Al2TeSe4 in I4/m was studied in r²SCAN+rVV10, where its crystallographic density Dx equals 4.56 g/cm3, its energy relative to the most stable decomposition products equals -2 meV/atom and its E_coh equals 3.69 eV per atom.
Ba3Sc2O5Br2 in No. 139 was studied in HSE06+D3, where its theoretical VBM–CBM gap equals 5.24 eV.
Mg2GeO4 in No. 148 was studied in r²SCAN with independent particles and HSE06's gap, where its Abbe number (νd) equals 52.3, its polarization anisotropy of the absorption onset equals 0.50 eV, its ion-clamped dielectric constant within the independent-particle approximation (IPA) equals 2.56, its photovoltaic efficiency limit for an absorber thickness of 500 nm equals 0.0 % and its absorption coefficient at 589 nm equals 0.00 per μm.
BaMn3Ti18O38 in No. 148 was studied in r²SCAN+U, where its mean atomic volume equals 11.0 Å³/atom. Measurements on it find a volume of 10.95 Å³/atom (diffraction).
Y5Hf3N8 in R-3m was studied in r²SCAN, harmonic, where its highest r2SCAN phonon frequency equals 613 cm^-1, its lowest r2SCAN vibrational frequency among modes that double the unit cell (negative for an imaginary mode) equals 86 cm^-1 and its r2SCAN upper-to-lower edge frequency ratio of the lowest phonon band gap (1 if no gap) equals 1.31.
Within r²SCAN0, Cd3BeTe4 in No. 215 is found to have a magnetic moment of 0.00 μB/atom.
Zn3Ta2O8 in No. 15 was studied in DFT (PBEsol), where its mean atomic volume equals 12.2 Å³/atom. Measurements on it find a volume of 12.26 Å³/atom (diffraction).
Within r²SCAN0, Al2Ge2O7 in No. 15 is found to have a mean atomic volume of 11.3 Å³/atom. In experiments on Al2Ge2O7 (C2/c), the volume is 11.39 Å³/atom (diffraction).
Within DFT (r2SCAN), MgZnSnO4 in No. 74 is found to have a largest eigenvalue of κ_lat (r2SCAN, phonon BTE, T = 300 K) of 24.04 W/m·K.
ZnSiP2 in No. 115 was studied in DFT (r2SCAN), where its magnetic moment equals 0.00 μB/atom.
O1-LiTiS2 was studied in r²SCAN+rVV10 (remark: the magnetic order is undecided), where its maximum local magnetic moment equals 0.62 μ_B, its Js equals 0.15 T, its magnitude of the spin polarisation P at the Fermi energy equals 27 % and its energy of the lowest non-ferromagnetic order relative to the ferromagnetic state equals 3 meV per magnetic atom.
The (100) surface of FeAl4Si in I4/mcm (no spin) was studied in DFT (r2SCAN), where its WF equals 4.31 eV.
K2TeS2 in No. 36 was studied in r²SCAN+rVV10 (remark: without LO-TO splitting), where its highest Γ-point phonon frequency equals 338 cm^-1.
β-Ga2O3 was studied in AMSET without the carriers' screening of phonons (r²SCAN's bands fitted to HSE06's, with spin-orbit coupling), where its n-type carrier mobility at 900 K computed with AMSET equals 18 cm²/(V s), its maximum n-type power factor at 900 K (AMSET) equals 2.5 μW/(cm K²), its n-type Seebeck coefficient S (10¹⁹ cm⁻³, 900 K, AMSET) equals -257 μV K⁻¹, its peak n-type ZT at 900 K with an assumed lattice thermal conductivity equals 0.18, its electron mobility μe at 900 K along the second-highest-mobility axis (AMSET) equals 18 cm²/(V s) and its polar optical phonon scattering rate of electrons in the pure crystal at 900 K equals 327.2 per ps.
Fe7Ti3O15 in P-1 was studied in r²SCAN+U, where its B0 equals 194 GPa.
Within r²SCAN+rVV10, CuIn2AsS2 in No. 8 is found to have a crystallographic density Dx of 5.13 g/cm3, an energy relative to the most stable decomposition products of 37 meV/atom and an E_coh of 3.61 eV per atom.
AgInTeSe in No. 24 was studied in r²SCAN+rVV10, where its crystallographic density Dx equals 5.86 g/cm3, its energy relative to the most stable decomposition products equals 11 meV/atom and its E_coh equals 3.16 eV per atom.
Within r²SCAN+rVV10, the (20-1) surface of Ta6Nb5 in No. 12 is found to have an E_surf of 2.85 J/m2.
Within DFT (r2SCAN), the (221) surface of A15 Ta3Au in No. 223 is found to have an E_surf of 2.52 J/m2.
The (110) surface of Y2Co3Al9 in No. 63 (treated as non-magnetic) was studied in DFT (r2SCAN), where its E_surf equals 1.68 J/m2.
Within r²SCAN's bands fitted to HSE06's (with spin-orbit coupling), KCu2NbSe4 in Ama2 is found to have a HSE06 band gap of the underlying bands, including spin–orbit coupling of 2.26 eV.
Within r²SCAN+rVV10, CuAu-type InGaP2 is found to have a mean atomic volume of 22.7 Å³/atom.
Nd4AsTe3 in No. 65 was studied in r²SCAN+rVV10 (remark: 4f moments left out), where its magnetic moment equals 0.00 μB/atom.
PdAsSe in No. 198 was studied in DFT (r2SCAN), where its line resistivity at 8 nm linewidth and 300 K (square cross-section, r2SCAN with any spin-orbit coupling correction) equals 63.1 μΩ·cm, its Drude relaxation time at 300 K equals 9.92 fs, its phonon-limited resistivity at 77 K from the Ziman formula (r2SCAN, including any spin-orbit correction) equals 6.02 μΩ·cm, its unscreened plasma frequency ωp from the r²SCAN functional equals 3.60 eV, its d ln ρe-ph/dT at T = 300 K (r2SCAN, SOC-corrected where applicable) equals 0.361 % per K and its ρ_max/ρ_min over directions (r2SCAN, SOC-corrected where applicable) equals 1.00.
Within DFT (r2SCAN), Ir7Zn5B3 in No. 51 is found to have a magnetic moment of 0.00 μB/atom.
Within r²SCAN+rVV10, In2AlN3 in Cmc21 is found to have a theoretical Kane parameter Ep for the transition across the lowest direct bandgap of 5.42 eV.
Within G0W0 with spin-orbit coupling, M'-LuTaO4 is found to have a theoretical VBM–CBM gap of 6.26 eV.
ScMoO4 in Pbcn was studied in r²SCAN0 (remark: the magnetic order is undecided), where its maximum local magnetic moment equals 0.51 μ_B, its Js equals 0.00 T and its energy of the lowest non-ferromagnetic order relative to the ferromagnetic state equals -1 meV per magnetic atom.
Within r²SCAN+rVV10, harmonic, C4H6N10 in No. 14 (remark: relaxed again to an a axis 17% shorter than its try's) is found to have a softest optical mode frequency at the Γ point (r2SCAN, negative for an unstable mode) of -56 cm^-1, an ω_max(Γ) (r2SCAN, no LO-TO splitting) of 3603 cm^-1, a lowest r2SCAN vibrational frequency among modes that double the unit cell (negative for an imaginary mode) of -11 cm^-1, a r²SCAN minimum phonon frequency (negative if imaginary, otherwise set to 0) of -56 cm^-1 and a highest r2SCAN phonon frequency of 3617 cm^-1.
GeSbTe3 in R-3 was studied in hybrid DFT (HSE06), where its theoretical VBM–CBM gap equals 0.54 eV.
The (123) surface of V6Mo5Fe in No. 71 was studied in DFT (r2SCAN), where its WF equals 4.58 eV.
Within DFT (r2SCAN), CrFeCo4Al2 in No. 166 is found to have a shear modulus G of 116 GPa and an E of 293 GPa.